First-principles data

| formula | space group | system | experiment | method | remark | result |
|---|---|---|---|---|---|---|
| Sc₄AlN₅ (scandium aluminum nitride) | R-3m, No. 166 | - | - | LDA | - | volume 10.4 Å³/atom |
| LaLuO3 | P3m1 | -0.75% uniaxial strain along [11-20] | - | PET-OMat-S (machine-learned potential) | - | energy relative to the unstrained cell -0.101 meV/atom; uniaxial stress, positive in tension 0.281 GPa |
| InAlP₂ (indium aluminum phosphide) | P-4m2, No. 115 | +0.5% axial strain in the [001] direction | Al0.5In0.5P (alloy, F-43m): smallest direct gap 2.69 eV (film, 5 K) | PBE0@PBE | - | theoretical band gap 2.89 eV |
| In₂Mn₂O₇ (indium manganese oxide) | Fd-3m, No. 227 | spin polarization neglected | - | LDA+U | - | energy relative to the ferromagnetic start 2785 meV per Mn atom |
| ZnCdIn₄Se₈ (zinc cadmium indium selenide) | C2, No. 5 | - | - | PBEsol | doubtful | hole mass (harmonic mean over directions) 0.247 m_e |
| Sn3SSeTe | I4mm | +2% biaxial strain in the (100) plane | - | PBEsol | - | lattice constant c 18.51 Å; density 5.876 g/cm³; mean distance to the nearest neighbour 2.838 Å; shortest distance from Se to its first shell of neighbours 2.788 Å; longest distance from Se to its first shell of neighbours 3.598 Å; strain normal to the (100) plane -1.529 % |
| CdZnS₂ (cadmium zinc sulfide) | Ima2, No. 46 | under biaxial strain of -4.5% in the (100) plane, other dimensions fixed | - | HSE06@PBE | - | theoretical band gap 2.63 eV |
| Si3C2Ge | I-4m2 | -3% biaxial strain in the (001) plane | - | PBEsol | doubtful | energy relative to the unstrained cell 21.07 meV/atom |
| InAlPSb | P3m1 | -3% biaxial strain in the (11-20) plane | - | rev-vdW-DF2 | - | theoretical band gap 0.00 eV |
| CdMgS₂ (cadmium magnesium sulfide) | P3m1, No. 156 | - | - | PET-OMat-S (machine-learned potential) | - | volume 24.6 Å³/atom |
| LiBr (lithium bromide) | - | 2D sheet, in-plane εxx = εyy = +0.8% | - | HSE06@PBE | - | electron affinity 1.70 eV |
| SnRuSrBaO₆ | I-4, No. 82 | - | - | PBE | - | volume 13.6 Å³/atom |
| Zn₂LaTaN₄ (zinc lanthanum tantalum nitride) | I-4m2, No. 119 | under 6 GPa pressure | - | PBEsol | - | density of states within about 0.2 eV of the Fermi level 0.022 states/eV per atom |
| NbRu₃O₈ (niobium ruthenium oxide) | Cmmm, No. 65 | (100) plane strained biaxially by -1% | - | SevenNet-l3i5 (machine-learned potential) | - | volume 11.0 Å³/atom |
| wurtzite GaAs | P6₃mc, No. 186 | - | GaAs (zincblende, F-43m): band gap 1.42 eV (300 K, spectroscopic ellipsometry) | LDA | - | theoretical band gap 0.46 eV |
| Fe₂PtPd₂Ni₃ intermetallic | Pmm2, No. 25 | - | - | PET-OMat-S (machine-learned potential) | - | volume 12.9 Å³/atom |
| hexagonal InGaO3 | P63/mmc | +1.5% uniaxial strain along [0001] | - | PBEsol | without LO-TO splitting | highest zone-center phonon 629 cm-1 |
| Li₂SiWO₆ | P4/m, No. 83 | - | - | PBEsol | - | shear modulus (Hill average) 137.5 GPa; Young's modulus (Hill average) 331.6 GPa; elastic constant C11 332.3 GPa; elastic constant C12 109.6 GPa; elastic constant C13 83.64 GPa |
| PbTe (lead telluride) | P6₃/mmc, No. 194 | - | PbTe (rocksalt, Fm-3m): smallest direct gap 0.32 eV (300 K) | B3PW91 | doubtful: the gap is so narrow that the bands may be crossed or inverted | theoretical smallest direct gap 0.052 eV |
| TiSiC₂ | P6₃mc, No. 186 | with the lattice vectors of NbSiC₂ | - | PBE | - | mean distance to the nearest neighbour 1.968 Å; mean distance from the Ti site to its 4 nearest neighbours 2.065 Å |
| InGa₃O₆ (indium gallium oxide) | R-3, No. 148 | R-3-type order, 12% pairs of dissimilar atoms | - | r2SCAN | - | formation energy -1.98 eV/atom |
| SbGaSe₂Te | R3m, No. 160 | - | - | PBE+D3(BJ) | - | lattice constant a 3.995 Å; lattice constant c 27.75 Å; density 6.196 g/cm³; mean distance to the nearest neighbour 2.765 Å |
| SrRuO3 | Imma | - | SrRuO3 (orthorhombic perovskite, Pnma): density 6518 kg/m³ | PBE | - | density 6.313 g/cm³; mean distance to the nearest neighbour 2.103 Å; lattice constant a 5.572 Å; lattice constant b 7.885 Å; lattice constant c 5.668 Å; shortest distance from Ru to another atom 2.007 Å |
| RuLiGa₂ intermetallic | Fm-3m, No. 225 | - | volume 14.03 Å³/atom (diffraction) | WC | - | volume 13.5 Å³/atom |
| CuMnO2 | P-1 | - | - | HSE06 | - | theoretical band gap 2.06 eV |
| PbCdS₂ (lead cadmium sulfide) | R-3m, No. 166 | - | - | HSE06 | - | theoretical smallest direct gap 1.721 eV |
| PbSnBi₂ intermetallic | R3m, No. 160 | - | - | PBE+D3(BJ) | - | formation energy 0.11 eV/atom |
| PdNi3Ge4 | Pm | -1.6% uniaxial strain along [100] | - | PBE | - | volume 14.4 Å³/atom |
| VAsBr | - | sheet, on the lattice of TaAsBr | - | MS2 | - | magnetic moment 0.33 μB/atom |
| Ti₇HfSi₇Ge | Pm, No. 6 | - | - | PBEsol | - | density of states within about 0.4 eV of the Fermi level 0.392 states/eV per atom |
| NiCuAl₂ intermetallic | P-6m2, No. 187 | - | - | rSCAN | - | theoretical band gap 0.00 eV |
| hawleyite (CdS) | - | (001) plane strained biaxially by -0.5% | CdS (F-43m): highest zone-centre phonon 246 cm⁻¹ (film, 4.1 nm, 100 K, in situ resonant Raman) | PBE | without LO-TO splitting | highest zone-center phonon 221 cm-1 |